Calculated properties

Compound & Space group & expt. & Theory & Result \\
\hline
In4Se3 & Pnnm & a = 12.308 Å (single crystal, single-crystal X-ray diffraction, on the paper's own axes) & SCAN & lattice parameter along the a axis 12.434 Å; cell parameter along the b axis 15.645 Å; unit-cell edge length c 4.096 Å \\
orthorhombic SiS$_{2}$ & - & a = 5.564 Å (structure determination, on the paper's own axes) & revPBE+D3 & lattice parameter along the a axis 5.197 Å; cell parameter along the b axis 9.384 Å; unit-cell edge length c 5.485 Å \\
WOF$_{4}$ & P$\bar{1}$ & - & r2SCAN & lattice parameter along the a axis 5.090 Å; cell parameter along the b axis 8.671 Å; unit-cell edge length c 8.700 Å; α 112.24 deg; angle between the a and c axes 93.69 deg; unit-cell parameter γ 93.70 deg \\
CsTmZnTe$_{3}$ & Cmcm & a = 4.347, b = 16.712, c = 11.516 Å (153 K, diffraction, on the paper's own axes) & r2SCAN & lattice parameter along the a axis 4.379 Å; cell parameter along the b axis 17.099 Å; unit-cell edge length c 11.601 Å \\
CsOH & Cmc2$_{1}$ & - & r2SCAN & lattice parameter along the a axis 4.334 Å; cell parameter along the b axis 11.424 Å; unit-cell edge length c 4.495 Å \\
PbBiO2Cl & Cmcm & a = 5.627, b = 12.425, c = 5.575 Å (diffraction, on the paper's own axes) & BLYP & lattice parameter along the a axis 5.809 Å; cell parameter along the b axis 13.203 Å; unit-cell edge length c 5.738 Å \\
Ba2Cu3O4Cl2 & I4/mmm & a = 5.519, c = 13.834 Å (single crystal, single-crystal X-ray diffraction) & PBE0 & lattice parameter along the a axis 5.507 Å; unit-cell edge length c 14.157 Å \\
CeN & Fm$\bar{3}$m & a = 5.01 Å (NaCl type) & revPBE & lattice parameter along the a axis 5.081 Å \\
Magnéli phase W$_{18}$O$_{49}$ & - & a = 18.329, b = 3.784, c = 14.037 Å (polycrystal, powder X-ray diffraction, on the paper's own axes) & optB88-vdW & lattice parameter along the a axis 14.134 Å; cell parameter along the b axis 3.811 Å; unit-cell edge length c 17.830 Å; angle between the a and c axes 110.57 deg \\
Pd3Pb & Pm-3m & a = 4.031 Å (296 K, powder XRD) & PBE+D3 & lattice parameter along the a axis 4.052 Å \\
NaGe$_{3}$P$_{3}$ & Pmc2$_{1}$ & a = 3.628, b = 8.407, c = 10.332 Å (93 K, diffraction, on the paper's own axes) & BEEF-vdW & lattice parameter along the a axis 3.675 Å; cell parameter along the b axis 8.469 Å; unit-cell edge length c 10.564 Å \\
ZnB12O24H10 & P2_1/c & - & RPBE & lattice parameter along the a axis 11.999 Å; cell parameter along the b axis 8.818 Å; unit-cell edge length c 8.934 Å; angle between the a and c axes 101.83 deg \\
Na$_{2}$O$_{2}$ & P$\bar{6}$2m & a = 6.22, c = 4.47 Å & RPBE & lattice parameter along the a axis 6.402 Å; unit-cell edge length c 4.615 Å \\
chalcopyrite CdSnAs$_{2}$ & - & a = 6.092 Å (chalcopyrite, X-ray diffraction) & vdW-DF-cx & lattice parameter along the a axis 6.122 Å; unit-cell edge length c 12.006 Å \\
alpha-AlO(OH) & - & a = 9.425, b = 2.845, c = 4.401 Å (diffraction, on the paper's own axes) & BLYP & lattice parameter along the a axis 9.592 Å; cell parameter along the b axis 2.894 Å; unit-cell edge length c 4.497 Å \\
BaPd(IO3)4 & P1 & - & vdW-DF2 & lattice parameter along the a axis 5.957 Å; cell parameter along the b axis 7.567 Å; unit-cell edge length c 8.385 Å; α 105.43 deg; angle between the a and c axes 95.31 deg; unit-cell parameter γ 112.15 deg \\